Computed values

When AgTaS3 (No. 63) is calculated with r²SCAN, the formation enthalpy is -0.80 eV per atom. We ran r²SCAN on Mg2ZrTl (No. 123) and found that its formation enthalpy is -0.15 eV per atom. We ran GGA-PBEsol on Fe5AlSi4 (No. 123) and found that its formation enthalpy is -0.60 eV per atom. When Sc5ZrCo4 (No. 123) is calculated with r²SCAN, the formation enthalpy is -0.23 eV per atom. We ran r2SCAN+rVV10 on TlTmTe2 (R-3m) and found that its formation enthalpy is -1.20 eV per atom. We ran r²SCAN on Sr2Pd12Ga7 (P-6) and found that its formation enthalpy is -0.70 eV per atom. We ran r²SCAN on Pd3As (No. 62) and found that its formation enthalpy is -0.35 eV per atom. When InGa32Al15O72 (P3) is calculated with r²SCAN, the formation enthalpy is -2.44 eV per atom. We ran r²SCAN on Na2Sn2Se3 (No. 14) and found that its formation enthalpy is -0.78 eV per atom. When BaPbOTe (C2/m) is calculated with r2SCAN+rVV10, the formation enthalpy is -1.69 eV per atom. When Rb3Mg2Cl7 (No. 139) is calculated with r2SCAN+rVV10, the formation enthalpy is -2.31 eV per atom. When TbNi2Al (No. 194) is calculated with r²SCAN, the formation enthalpy is -0.57 eV per atom. We ran r2SCAN+U on Sr16Cu7TiO28 (No. 1) and found that its formation enthalpy is -2.37 eV per atom. When LaNi3PdGa (No. 10) is calculated with r²SCAN, the formation enthalpy is -0.53 eV per atom. Experiment gives Bi2O2Se (I4/mmm) a formation enthalpy of -437.7 kJ/mol, or -0.9072 eV/atom (298 K, temperature dependence of measured decomposition pressure). When Bi2O2Se (I4/mmm) is calculated with HSE, the formation enthalpy is -0.90 eV per atom. We ran r²SCAN on NdTm3S6 (No. 11) and found that its formation enthalpy is -2.42 eV per atom. We ran HSE on zircon-type LuCrO4 and found that its formation enthalpy is -2.53 eV per atom. When Ti2Ni21B6 (Fm-3m) is calculated with r²SCAN, the formation enthalpy is -0.36 eV per atom. When ScV2O6 (P1) is calculated with r2SCAN+U, the formation enthalpy is -2.80 eV per atom. We ran r²SCAN on Gd3SbO3 (C2/m) and found that its formation enthalpy is -3.03 eV per atom. We ran r²SCAN on Mn6Co5Ga (No. 65) and found that its formation enthalpy is -0.19 eV per atom. We ran r2SCAN+U on Ca4MgFe3O8 (P-4) and found that its formation enthalpy is -2.50 eV per atom. When PtCu5Al2 (No. 115) is calculated with r²SCAN, the formation enthalpy is -0.34 eV per atom. We ran r²SCAN on calcium magnesium silicide (No. 62) and found that its formation enthalpy is -0.50 eV per atom. When Li2MgSnS4 (Pmn21) is calculated with r2SCAN+rVV10, the formation enthalpy is -1.22 eV per atom. We ran HSE on Mn2O(BO3) (No. 14) and found that its formation enthalpy is -2.18 eV per atom. We ran r²SCAN on SrCa3O4 (Cmmm) and found that its formation enthalpy is -3.13 eV per atom. When La4Sb3Te (I4/mmm) is calculated with r2SCAN+rVV10, the formation enthalpy is -1.64 eV per atom. We ran r2SCAN+rVV10 on V5Te4 (No. 12) (non-spin-polarized) and found that its formation enthalpy is -0.41 eV per atom. We ran r²SCAN on Ti2SiAsTe2 (No. 115) and found that its formation enthalpy is -0.70 eV per atom. When PbTm2Se4 (No. 62) is calculated with r2SCAN+rVV10, the formation enthalpy is -1.73 eV per atom. When Zr4CO (No. 30) is calculated with r²SCAN, the formation enthalpy is -1.31 eV per atom.